Simulation summary

compound & symmetry & case & method & V/N [Å³/atom] & measured \\
\hline
monoclinic Ru3Cr3P2 & Pm & +1% equibiaxial strain in (010) & PET-MAD-S 1.6 (machine-learned potential) & 12.8 & - \\
rhombohedral scandium & R-3m & +1% equibiaxial strain in (0001) & DFT (PBEsol) & 23.9 & unstrained Sc (P63/mmc): volume = 24.97 Å³/atom (diffraction) \\
cubic Al4SbP3 & P-43m & +2% [001] uniaxial strain & AM05 & 22.7 & - \\
hexagonal NbInC2 & P63mc & - & DFT (PBE) & 15.6 & - \\
Te & Pm-3m & - & PBE+D3 & 32.1 & Te (P3121): volume = 34.00 Å³/atom (diffraction) \\
rhombohedral CuAgBr2 & R3m & +1.5% [0001] uniaxial strain & revPBE & 29.1 & - \\
δ-Ni2Al3 & P-3m1 & - & EAM (force field) & 15.7 & - \\
orthorhombic GaIn2PAs2 & Imm2 & - & DFT-LDA & 24.9 & - \\